First-principles data

Be4Hg3Te7 (space group C2, monoclinic), carriers: both
functional: HSE06
valence-band Nv*K* at the HSE06 level: 1.0
assured hole Fermi surface complexity factor (HSE06): 1.0
minimum vertical separation between the two highest valence bands near the VBM (HSE06): 0.05 eV

monoclinic V6C5 (space group C2/m, monoclinic)
functional: r2SCAN
ρ(300 K): 30.5 μΩ·cm

Al2ZnSiN4 (space group P2_1, monoclinic)
functional: DD-r2SCANH with spin-orbit coupling
excess of the smallest direct bandgap over the fundamental bandgap at the DD-r2SCANH level: 0.02 eV

mercury indium selenide (space group Fd-3m, cubic)
functional: r2SCAN+rVV10
elastic shear modulus: 17 GPa
Young's modulus (Y): 46 GPa

(110) AlGaRe2Si2 surface (space group P4mm, tetragonal)
functional: r2SCAN
vacuum work function: 4.42 eV

SnMg2GeN4 (space group I-4, tetragonal), temperature: 300
functional: HSE06
largest principal value of the lattice thermal conductivity tensor at room temperature (HSE06, phonon BTE): 51.72 W/(m·K)
directionally averaged lattice thermal conductivity κL of the isotopically pure crystal at room temperature from the HSE06 phonon BTE: 53.50 W/(m·K)
four-phonon scattering fraction for heat-carrying phonons at room temperature (BTE, HSE06): 1.7 %
MFP below which phonons contribute 50% of κ_lat at room temperature (HSE06, BTE): 303.2 nm
HSE06 lattice thermal conductivity in the a direction at room temperature from the phonon BTE: 47.27 W/(m·K)
lattice thermal conductivity κb at room temperature from HSE06 BTE calculations: 47.27 W/(m·K)

PbFCl-type neodymium oxide chloride
functional: r2SCAN+rVV10
remark: 4f moments left out
net spin moment: 0.00 μB per atom

MoFeN2 (space group P6_3/mmc, hexagonal)
functional: r2SCAN
theoretical bandgap energy: 0.00 eV

MgLa3Sb5 (space group P6_3/mcm, hexagonal)
functional: r2SCAN
mean atomic volume: 28.7 A^3/atom

cerium oxyselenide (space group P-3m1, trigonal)
functional: HSE06
theoretical Eg (direct): 2.70 eV

Pd5P8S2 (space group P2_1/c, monoclinic)
functional: r2SCAN+rVV10
ρ_calc: 5.41 g/cm³
E_hull (compound itself excluded from the hull): 9 meV atom⁻¹
energy of cohesion: 4.27 eV per atom

double perovskite strontium magnesium molybdenum oxide (space group I4/m, tetragonal)
functional: r2SCAN+U with the gap of HSE06, with independent particles
extinction coefficient k of the film at 248 nm: 1.55
optical constant n of the film at a wavelength of 248 nm: 2.25

vaterite lutetium orthoborate (space group C2/c, monoclinic)
functional: PBE0
mean atomic volume: 10.5 A^3/atom
experimental value: LuBO3 (R-3c): volume 11.31 Å³/atom (diffraction)

Cu3Ca2O5 (space group Cmmm, orthorhombic)
functional: r2SCAN+U
net spin moment: 0.00 μB per atom

InSc4CdO8 (space group F-43m, cubic)
functional: r2SCAN
elastic shear modulus: 48 GPa
Young's modulus (Y): 131 GPa

(010) Mg5LaSb9Se9S11 surface (space group Cm, monoclinic)
functional: r2SCAN
γ_surf: 0.41 J m-2

ReHf2H (space group Immm, orthorhombic)
functional: rev-vdW-DF2
mean atomic volume: 14.8 A^3/atom

CuLuO2 (space group R-3m, rhombohedral), temperature: 300
functional: HSE06
phonon thermal conductivity along c at room temperature from Boltzmann transport calculations with the HSE06 hybrid functional: 34.63 W/(m·K)

Gd2SrO4 (space group Pnma, orthorhombic)
functional: r2SCAN
heat of formation: -3.51 eV per atom

calcium manganese oxide (space group Cmcm, orthorhombic)
functional: r2SCAN+U
largest atom-resolved magnetic moment: 2.64 μ_B
magnetic polarization J: 0.68 T
energy change from FM to the most stable non-FM ordering: 1 meV per magnetic atom
experimental value: CaMnO3 (orthorhombic perovskite, Pnma): ordered moment 2.75 μB (for Mn)

SnRh2Ni2Sc4Te3 (space group Cmm2, orthorhombic)
functional: r2SCAN with the gap of HSE06, with independent particles
extinction coefficient k of the film at 365 nm: 2.10
optical constant n of the film at a wavelength of 365 nm: 3.40

Be2PoSe (space group I-42d, tetragonal), temperature: 300
functional: Boltzmann equation in r2SCAN
r2SCAN direction-averaged lattice thermal conductivity κL at room temperature: 25.8 W/(m·K)
minimum over directions of the lattice thermal conductivity κl at room temperature from r2SCAN Boltzmann transport: 24.98 W/(m·K)
lattice thermal conductivity anisotropy ratio κ_max/κ_min at room temperature (BTE, r2SCAN): 1.10
mean relative phonon linewidth at room temperature (BTE, r2SCAN): 0.50 %
coherence fraction κC/(κP + κC) at room temperature from r2SCAN BTE calculations: 1.00 %

15R-zinc monosulfide
functional: HSE06
mean atomic volume: 20.0 A^3/atom
experimental value: volume 19.85 Å³/atom (15-layer polytype, diffraction)

(310) InIr3B surface (space group Pm-3m, cubic)
functional: r2SCAN
γ_surf: 1.81 J m-2